Computed values

- ordered Ga$_{0.75}$Al$_{0.25}$Sb$_{0.25}$P$_{0.25}$As$_{0.5}$ (Pm), biaxial ε$_∥$ = -0.75%, (001) plane: PBE0@PBE calculated VBM–CBM gap 1.85 eV
- TiCo (Pm-3m), at 8 GPa: WC calculated VBM–CBM gap 0.00 eV [expt.: TiCo (Pm-3m) at ambient pressure: band gap = 0 eV (a metal, no gap)]
- ordered Ge$_{0.5}$Si$_{0.5}$O$_2$ (P321), biaxial ε$_∥$ = -0.8%, (0001) plane: HSE06@PBE calculated VBM–CBM gap 5.90 eV
- ordered In$_{0.75}$Ga$_{0.25}$S (P3m1): PBE0@PBE calculated VBM–CBM gap 2.29 eV
- Si$_2$GeO$_6$ (C2), +2.4% biaxial strain in (001), no Poisson relaxation: GLLB-SC calculated VBM–CBM gap 8.12 eV
- YScInN$_3$ (P3m1): GW (G₀W₀@PBE) calculated VBM–CBM gap 1.98 eV
- NaLaS$_2$ (sodium lanthanum sulfide) (I4$_1$/amd), initial space group Fdd2, No. 43: hybrid DFT (HSE06) calculated VBM–CBM gap 3.27 eV
- Co2GeSi (P21): HSE03 calculated VBM–CBM gap 0.00 eV
- CoNi$_3$Ge$_2$Si$_2$ (Pm), under uniaxial strain of +3% in the [010] direction: DFT-PBE calculated VBM–CBM gap 0.00 eV
- In2Ge2O7 (Fd-3m), +3.6% biaxial strain in the (001) plane, other dimensions held: HSE06@PBE calculated VBM–CBM gap 2.19 eV [expt.: unstrained In2Ge2O7 (C2/m): band gap = 4.43 eV]
- ordered Hf$_{0.5}$Zr$_{0.5}$SnSe$_4$, 2D form, +2.4% in-plane uniaxial strain perpendicular to the shortest lattice vector, other dimensions fixed: DFT-PBEsol calculated VBM–CBM gap 0.00 eV
- perovskite potassium zinc fluoride: HSE06@PBE calculated VBM–CBM gap 6.29 eV
- Cd2Hg2STe3 (Pm), -1.2% biaxial strain in the (100) plane: DFT-PBEsol calculated VBM–CBM gap 0.00 eV
- CaZn$_2$P$_2$ (P$\bar{3}$m1): PBE0 calculated VBM–CBM gap 2.22 eV
- DyNbS$_4$ (I$\bar{4}$m2), P = 1 GPa: DFT-PBEsol calculated VBM–CBM gap 0.00 eV
- ordered Ba$_{0.5}$Ca$_{0.5}$TiO$_3$ (Fm$\bar{3}$m), +1.5% biaxial strain in (111), no Poisson relaxation: DFT (r2SCAN) calculated VBM–CBM gap 2.12 eV
- SrHfCO (R3m), -2.4% biaxial strain in the (0001) plane: HSE06@PBE calculated VBM–CBM gap 1.57 eV
- ZrGeSiO$_6$ (P2): r2SCAN0 calculated VBM–CBM gap 7.20 eV
- TiRuIrAl (P4mm), +3.6% biaxial strain in the (110) plane, other dimensions held: hybrid DFT (HSE06) calculated VBM–CBM gap 0.00 eV
- wurtzite indium phosphide: DFT-PBE calculated VBM–CBM gap 0.50 eV [expt.: InP (P63mc): band gap = 1.42 eV (nanostructure, 300 K, photoluminescence)]
- Sc2GeHfO7 (Cm), -1% biaxial strain in the (001) plane: revTPSS calculated VBM–CBM gap 4.51 eV
- Ge5SiN8 (Pm), +1.5% uniaxial strain along [010]: BLYP+D3 calculated VBM–CBM gap 2.11 eV
- ordered K$_{0.5}$Na$_{0.5}$Ta$_{0.5}$Nb$_{0.5}$O$_3$ (Pmmm): LAK calculated VBM–CBM gap 2.48 eV
- MgCd$_2$S$_3$ (P3m1), at the lattice parameters of MgZn$_2$S$_3$: DFT-PBEsol calculated VBM–CBM gap 1.87 eV
- FeSi-type cobalt monosilicide, biaxial ε$_∥$ = +1.5%, (111) plane: DFT-PBE calculated VBM–CBM gap 0.00 eV
- CrSBr (chromium sulfide bromide) (Pmmn): r2SCAN+rVV10 calculated VBM–CBM gap 0.86 eV [expt.: band gap = 1.54 eV (FeOCl-type layered, scanning tunnelling spectroscopy)]
- CaSO$_4$ (calcium sulfate) (F$\bar{4}$3m), under uniaxial strain of +2% in the [111] direction: RPBE calculated VBM–CBM gap 4.73 eV
- HgTe (P3221), +0.75% biaxial strain in the (0001) plane: hybrid DFT (HSE06) calculated VBM–CBM gap 0.72 eV [expt.: unstrained HgTe (zincblende, F-43m): band gap = 0.0 eV (298 K, zero-gap, direct)]
- W2SSe3 (P-3m1), at 1.5 GPa: DFT-PBE calculated VBM–CBM gap 0.61 eV
- phoenicochroite (CrPb$_2$O$_5$), under uniaxial strain of +0.8% in the [100] direction: DFT-PBEsol calculated VBM–CBM gap 1.64 eV [expt.: CrPb2O5 (C2/m): band gap = 2.2 eV (film, spectral photoconductivity)]
- Au$_2$Cu$_2$In$_3$Sn (Pmm2), biaxial ε$_∥$ = +0.5%, (001) plane: DFT-PBE calculated VBM–CBM gap 0.00 eV
- TiGeO$_4$ (Cmmm), at the lattice parameters of SnGeO$_4$: TASK calculated VBM–CBM gap 1.69 eV